DFT results

Q: What does hybrid DFT (HSE06) give for Pd5CuTi2 [I4/mmm] ((001)-plane biaxial strain: -3.6%)?
A: The theoretical electronic band gap is 0.0 eV.

Task: estimate the DFT (r2SCAN) result for Ti2HfGeO8 [Imm2] (in the unit cell of HfSn2GeO8).
Answer: average nearest-neighbor distance ⟨dNN⟩ 1.973 angstrom and average Ti-site bond length (6 nearest neighbors) 2.023 angstrom

Q: What does optB88-vdW give for Zn3HgMgS5 [R3m]?
A: The formation enthalpy is -0.9 eV/atom.

Experimentally, unstrained CaO (Fm-3m) has a highest zone-centre phonon of 295 cm⁻¹ (infrared dielectric response).
Task: estimate the DFT (LDA) result for rock-salt calcia ((111)-plane biaxial strain: -0.8%) (remark: without LO-TO splitting).
Answer: highest Γ-point phonon frequency 301 1/cm

Task: estimate the AM05 result for Ag3Zr6TiHf2 [Cmmm] ((001) in-plane biaxial strain of +3%, no out-of-plane cell relaxation).
Answer: density of states within about 0.4 eV of the Fermi energy 0.975 states/eV per atom

Q: What does OFR2 give for ZnMoSe4 [P2/c]?
A: The density of states within about 0.4 eV of the Fermi energy is 0.457 states/eV per atom.

Q: What does hybrid DFT (HSE06) give for YSrSi [P4/nmm] (in the unit cell of SrYGa)?
A: The theoretical electronic band gap is 0.0 eV.

Q: What does PET-MAD-S 1.6 (machine-learned potential) give for Ti6CN5 [P-31m]?
A: The lowest Γ-point phonon frequency excluding acoustic modes (imaginary reported as negative) is 227.4 1/cm.

Experimentally, HfGe2 (Cmcm) has a volume of 18.03 Å³/atom (diffraction).
Q: What does hybrid DFT (HSE06) give for HfGe2 [Fddd]?
A: The average volume per atom is 18 Å3/atom.

Task: estimate the DFT (LDA) result for AgNi3Ru2 [P4/mmm].
Answer: formation enthalpy 0.2 eV/atom

Q: What does DFT (r2SCAN) give for rhombohedral Al4C3 [R-3m] (-3% biaxial strain in the (10-10) plane)?
A: The perpendicular strain ε⊥ along the (10-10) normal is 1.628 %.

Q: What does DFT (r2SCAN) give for TiCdAg2Te4 [I-42m]?
A: The volumetric mass density is 5.666 g/cm³, the average nearest-neighbor distance ⟨dNN⟩ is 2.697 angstrom, the length of lattice vector a is 6.392 angstrom, the unit-cell parameter c is 12.71 angstrom and the average Ti-site bond length (4 nearest neighbors) is 2.628 angstrom.

Q: What does PET-OMat-S (machine-learned potential) give for Mg2Zn3CdS2Se4 [P1] (-1.5% biaxial strain in the (100) plane)?
A: The lowest Γ-point phonon frequency excluding acoustic modes (imaginary reported as negative) is 50.13 1/cm.

Q: What does DFT (r2SCAN) give for Hf3Sb [Pm-3n]?
A: The formation enthalpy is -0.3 eV/atom.

Task: estimate the DFT (LDA) result for GaIn2Zr [P4/mmm].
Answer: density of states within about 0.2 eV of the Fermi energy 0.403 states/eV per atom and mean carrier speed at the Fermi energy 6.471 10⁵ m/s

Task: estimate the SCAN result for Sc2PN [R-3m].
Answer: average volume per atom 15 Å3/atom

Q: What does hybrid DFT (HSE06) give for La2OCl [R-3m]?
A: The θD from the mean sound velocity is 312.0 K.

Task: estimate the HSE06+D3 result for H6O2ICl [R3m].
Answer: volumetric mass density 2.302 g/cm³, average nearest-neighbor distance ⟨dNN⟩ 1.232 angstrom, length of lattice vector a 4.957 angstrom, avg. distance from I to its 3 NNs 2.265 angstrom and avg. distance from Cl to its 3 NNs 1.964 angstrom

Q: What does PBEsol+D3(BJ) give for HgBaNaAs [F-43m]?
A: The average volume per atom is 26 Å3/atom.

Q: What does DFT-PBEsol give for ordered Ge0.75Si0.25 [P-6m2] (remark: doubtful: the gap is so narrow that the bands may be crossed or inverted)?
A: The theoretical electronic band gap is 0.1 eV.

Task: estimate the rVV10 result for Ge2As2S5 [P-3m1] (remark: without LO-TO splitting).
Answer: highest Γ-point phonon frequency 290 1/cm

Q: What does hybrid DFT (HSE06) give for Hg2BeMgS4 [I-42m]?
A: The lowest Γ-point phonon frequency excluding acoustic modes (imaginary reported as negative) is 43.32 1/cm.

Q: What does DFT (LDA) give for AgPtHf [I4mm]?
A: The density of states within about 0.2 eV of the Fermi energy is 0.346 states/eV per atom and the mean carrier speed at the Fermi energy is 5.661 10⁵ m/s.

Task: estimate the DFT-PBEsol result for B4P2AsSb [R3m] (remark: doubtful).
Answer: c-axis phonon thermal conductivity κph at T = 300 K 69.04 W/m·K

Task: estimate the LAK result for Ni2Nb [Cmcm] ((001)-plane biaxial strain: -0.8%).
Answer: theoretical electronic band gap 0.0 eV

Task: estimate the DFT (r2SCAN) result for SnMnNa2Se4 [I-4].
Answer: net magnetic moment μ 0.0 Bohr magnetons per atom

Task: estimate the DFT-PBEsol result for TaCrAs2 [P-3m1].
Answer: transverse wave speed cT in a polycrystalline solid 2.778 km/s and θD from the mean sound velocity 361.5 K

Task: estimate the PET-MAD-S 1.6 (machine-learned potential) result for Sn3Se4 [Pbam] (remark: doubtful: it relaxed to a cell whose proportions differ from the given one's by over 8%).
Answer: average volume per atom 30 Å3/atom

Task: estimate the DFT-PBEsol result for BaCaSbF [P4/nmm].
Answer: B0 35 GPa

Q: What does DFT (r2SCAN) give for ordered Sn0.25Si0.75 [Cm]?
A: The length of lattice vector a is 7.007 angstrom, the cell parameter along the b axis is 4.046 angstrom, the unit-cell parameter c is 7.038 angstrom, the volumetric mass density is 3.581 g/cm³, the average nearest-neighbor distance ⟨dNN⟩ is 2.416 angstrom and the avg. distance from Si to its 4 NNs is 2.462 angstrom.

Q: What does hybrid DFT (HSE06) give for AgCu2SbSe4 [I-42m] (remark: doubtful)?
A: The theoretical lowest direct band-gap energy E_dir is 0.267 eV.

Q: What does DFT (r2SCAN) give for ZnTa2O6 [C2]?
A: The mean electronic dielectric constant ε∞ is 4.179 and the polarization-averaged long-wavelength refractive index is 2.044.